Rb2Pt3USe6 (Fmmm): theory against experiment

### Volume
| source | value | notes |
|---|---|---|
| r2SCAN+rVV10 | 27.19 Å³/atom | calculated |
| experiment | 27.03 Å³/atom | 100 K, diffraction |